Calculated properties

Q: What does r2SCAN meta-GGA give for Zr15RuSi16 (C2)?
A: The V/N is 17.4 A^3/atom.

Q: What does the study of adsorption in HSE06 (starting from r2SCAN's structures) give for the (11-20) surface of ZnHfO3 (R-3c)?
A: The F adsorption energy (HSE06) is 0.74 eV.

Q: What does r2SCAN+rVV10 give for a (100)-oriented Ga2AlN3 surface (Imm2, no. 44)?
A: The γ_surf is 2.42 J/m2.

Q: What does HSE06 with spin-orbit coupling give for Bi3SbTe6 (P21/m)?
A: The HSE06 Rashba fraction of the CBM spin texture is 0.00 %, the valley splitting energy at the top of the valence band with the HSE06 hybrid functional is 0.000 meV and the Eg^dir − Eg (HSE06+SOC) is 0.12 eV.

Q: What does r2SCAN meta-GGA give for yttrium tetraboride (P4/mbm, no. 127)?
A: The elongation of the equilibrium crystal habit is 1, the flatness of the Wulff construction is 1.084, the weighted surface energy of the Wulff shape is 2.09 J/m2, the formation energy of a 5 nm nanoparticle is -0.490 eV per atom and the particle sphericity from the Wulff construction is 0.93.

Task: estimate the r2SCAN+rVV10 result for Y2Co2Al (Immm, no. 71).
Answer: formation enthalpy -0.26 eV per atom

Task: estimate the r2SCAN meta-GGA result for Hf3As2 (Pnma, no. 62).
Answer: V/N 19.4 A^3/atom

Task: estimate the a fit to the RPA's screening (on r2SCAN's bands) result for NaZn2GaTe4 (I-42m, no. 121).
Answer: inverse screening length μ 1.11 Å⁻¹

Q: What does r2SCAN+rVV10 give for a (11-21)-oriented SrRh3Zn2 surface (P6/mmm, no. 191)?
A: The γ_surf is 1.66 J/m2.

Task: estimate the r2SCAN meta-GGA result for the neutral point defect V_Se in ZrAsSe (Immm, no. 71).
Answer: ΔM_tot per vacancy 0.00 Bohr magnetons

Q: What does DFT (PBEsol) give for Cr3RhN (Pm-3m, no. 221)?
A: The bulk elastic modulus is 256 GPa.

Task: estimate the r2SCAN meta-GGA result for Ti4SnSb (P-6m2, no. 187).
Answer: volumetric mass density 6.57 g/cm^3, ΔE vs. competing phases 62 meV atom⁻¹, cohesive energy of the solid 4.49 eV per atom and density of states at the Fermi energy 0.60 per eV per atom

As measured, TiRu (Pm-3m) has a volume of 14.42 Å³/atom (diffraction).
Task: estimate the r2SCAN meta-GGA result for B2 TiRu.
Answer: V/N 14.4 A^3/atom

Task: estimate the an optimally tuned hybrid (PBE-based) result for realgar (As4S4) (P21/c).
Answer: tuned percentage of short-range HF exchange 25.0 % and ⟨r²⟩ − ⟨r⟩² of the Wannier function used for tuning 2.28 Å²

Measurements on BP (F-43m) find a volume of 11.77 Å³/atom (diffraction).
Q: What does r2SCAN meta-GGA give for c-boron phosphide?
A: The V/N is 11.7 A^3/atom.

Task: estimate the r2SCAN meta-GGA result for Zn16CrHf7O32 (C2/m, no. 12).
Answer: shear modulus 49 GPa and E 126 GPa

Q: What does HSE06+D3 give for Pb23SnO24 (Amm2, no. 38)?
A: The calculated SOC-corrected band gap is 1.51 eV, the volumetric mass density is 9.60 g/cm^3 and the ΔE vs. competing phases is 16 meV atom⁻¹.

Q: What does r2SCAN meta-GGA give for Ba3NiO5 (I4/mcm)?
A: The shear modulus is 35 GPa and the E is 92 GPa.

Task: estimate the RPBE result for a (001)-oriented Fe5Co6Si surface (Immm, no. 71).
Answer: E_ads(O) from RPBE -0.418 eV

Q: What does r2SCANh give for ScGa35N36 (P3m1, no. 156)?
A: The V/N is 11.4 A^3/atom.

Q: What does r2SCAN meta-GGA give for Pd5Se (C2/m, no. 12)?
A: The hydrogen adsorption energy calculated with the r²SCAN functional is -0.69 eV, the r2SCAN Ead(CO) is -2.128 eV and the atomic hydrogen adsorption energy minus CO adsorption energy from the r²SCAN meta-GGA is 1.44 eV.

Q: What does r2SCAN+rVV10 give for the (1-11) surface of Ca4Ti4O11 (P1)?
A: The γ_surf is 1.31 J/m2.

Q: What does r2SCAN meta-GGA give for the (10-11) surface of Hf2CdN (P63/mmc)?
A: The WF is 3.93 eV.

Q: What does HSE06 hybrid DFT give for HoAgS2 (P3m1, no. 156) (remark: 4f levels left out)?
A: The calculated minimum direct band gap is 3.25 eV.

Task: estimate the HSE06 hybrid DFT result for K7Al2Sb5 (P2_1/m, no. 11).
Answer: calculated band gap Eg 1.37 eV

Q: What does r2SCAN, against HSE06's band edges give for the point defect Sb_Ge in Cu2GeO3 (Cc, no. 9)?
A: The depth of the donor charge transition level from the CBM is 0.92 eV, the acceptor charge transition level referenced to the VBM is 0.63 eV and the energy separation between the deepest defect level and the nearest band edge is 0.63 eV.

Q: What does r2SCAN meta-GGA give for Sc2Fe3Au (R-3m, no. 166)?
A: The formation enthalpy is -0.26 eV per atom.

Task: estimate the r2SCAN meta-GGA result for Y3S2 (R-3m, no. 166).
Answer: maximum magnetic moment on an individual atom 0.18 Bohr magnetons, saturation magnetization 0.11 T, magnitude of the spin polarisation of the Fermi-level density of states 10 % and lowest energy among non-FM spin configurations, referenced to FM 15 meV per magnetic atom

Task: estimate the r2SCAN+rVV10 result for SrAu2Bi4 (P4_2/mnm, no. 136).
Answer: formation enthalpy -0.27 eV per atom

Q: What does r2SCAN meta-GGA give for Gd3ScO6 (Cmc2_1, no. 36)?
A: The shear modulus is 61 GPa and the E is 160 GPa.

Q: What does HSE06 hybrid DFT give for Tl2TiO3 (Pnma, no. 62)?
A: The calculated band gap Eg is 2.56 eV.

Q: What does r2SCAN meta-GGA give for Tm2Ni2Pb (Cmmm) (remark: 4f moments left out)?
A: The magnetic moment per atom is 0.00 Bohr magnetons per atom.